formula & symmetry & case & method & remark & result & experiment \\
\hline
In$_2$GeSiO$_7$ & Cm, no. 8 & $\mathrm{v_{O}}^{0}$ defect (site 2 of 5), vs. pure elements, 33 atoms/cell & GGA-PBE & - & formation enthalpy 3.2 eV & - \\
IrCuAl$_2$ & Cmme, no. 67 & (110)-oriented surface, 6.5 Å thin film & PET-OMat-S (machine-learned potential) & - & γ$_{surf}$ 1.5 J m-2 & - \\
CdSiCTe & R3m & (11-20) surface, 5.8 Å film & LDA & - & valence band maximum below the vacuum level 5.4 eV & - \\
AgInSn & P3m1, no. 156 & (11$\bar{2}$0)-oriented surface, 3.5 Å thin film & r²SCAN & - & γ$_{surf}$ 0.6 J m-2 & - \\
In$_4$GaP$_4$As & Cm, no. 8 & $\mathrm{Se_{P}}$ defect (site 1 of 4), 1 of 12 replaced & GGA-PBE & - & lattice constant a 7.325 Å; length of lattice vector b 4.219 Å; lattice parameter c 17.30 Å; ⟨d$_{NN}$⟩ (dopant site, 4-fold coordination) 2.750 Å; volumetric strain based on volume per atom 2.052 % & - \\
ordered Sc$_{0.6}$In$_{0.4}$N & C2/m, no. 12 & - & PET-MAD-S 1.6 (machine-learned potential) & - & bulk modulus B 198 GPa & - \\
Pd & Fm-3m & (111) surface, 17.9 Å film & GGA-PBEsol & - & density of states N(E) averaged over approximately E$_F$ ± 0.2 eV 2.146 states/eV per atom & - \\
AuBr (gold monobromide) & - & $\mathrm{Te_{Br}}$ defect in a sheet, Te doping level: 25% & AM05 & doubtful: the cells may differ in a second way, such as a distortion that only some of them made, so their differences needn't come from the stated change & vacuum work function 5.3 eV & - \\
AgAl5 & C2/m & (100) surface, 14.1 Å film & EAM (force field) & - & γ$_{surf}$ 1.0 J m-2 & - \\
orthorhombic sodium fluoborate & - & $\mathrm{v_{F}}^{0}$ defect (site 2 of 2), 36-atom supercell & GGA-PBEsol & - & net spin magnetisation per cell 1 Bohr magnetons; max. atomic spin moment m$_s$ 0.132 Bohr magnetons & - \\
Ga$_3$AlN$_3$As & P3m1, no. 156 & $\mathrm{v_{Ga}}^{0}$ defect (next to 3 N), vs. pure elements, 32 atoms/cell & revPBE & doubtful: it includes the strain energy of another functional's geometry & formation enthalpy -1.1 eV & - \\
SnPbAl$_4$O$_8$ & Pm, no. 6 & - & GGA-PBEsol & - & ΔH$_f$ -2.5 eV/atom & - \\
ordered Si$_{1.5}$Ge$_{0.5}$C & I$\bar{4}$m2, no. 119 & (100)-oriented surface, 6.5 Å thin film & GGA-PBEsol & - & γ$_{surf}$ 1.4 J m-2 & - \\
In$_2$NP & P3m1, no. 156 & - & PET-OMat-S (machine-learned potential) & - & mean atomic volume 21 Å³ per atom & - \\
MoNbS2Se2 & P3m1 & - & LDA & - & density of states N(E) averaged over approximately E$_F$ ± 0.4 eV 0.387 states/eV per atom & - \\
Te4S5 & P1 & - & r2SCAN+rVV10 & - & ΔH$_f$ 0.0 eV/atom & - \\
In2GaAl2As5 & Cm & (010) surface, 4.2 Å film & GGA-PBE & - & γ$_{surf}$ 0.4 J m-2 & - \\
La$_2$Pd$_2$Pt$_2$Ga$_3$Al$_3$ & P$\bar{3}$m1, no. 164 & - & PW91 & - & calculated E$_g$ 0.0 eV & - \\
ordered Mg$_{0.6}$Zn$_{0.4}$O & C2/m, no. 12 & $\mathrm{v_{O}}^{0}$ defect (next to 5 Mg and 1 Zn), 30-atom supercell & PBE0@PBE & - & calculated max. energy gap near E$_F$ 4.193 eV; calculated E$_{LUMO}$ − E$_{HOMO}$ 4.193 eV & - \\
WMo$_2$S$_6$ & Cm, no. 8 & - & LDA & - & calculated E$_g$^dir 0.918 eV & - \\
wurtzite InP & P63mc & (11-20) surface, 4.1 Å film & GGA-PBEsol & - & valence band maximum below the vacuum level 5.6 eV & InP (F-43m): ionisation energy = 5.75 eV \\
TlPbI$_3$ (thallium lead iodide) & Cmcm, no. 63 & - & MACE-MPA-0 (machine-learned potential) & - & mean atomic volume 44 Å³ per atom & volume = 40.81 Å³/atom (diffraction) \\
TiPtSi & F$\bar{4}$3m, no. 216 & (110)-oriented surface, 10.4 Å thin film & GGA-PBE & - & valence band maximum below the vacuum level 4.2 eV & - \\
InGa5As6 & P31m & neutral In-on-Ga antisite (site 2 of 2), 36-atom cell, from the pure elements & LDA & doubtful: it includes the strain energy of another functional's geometry & formation enthalpy 0.3 eV & - \\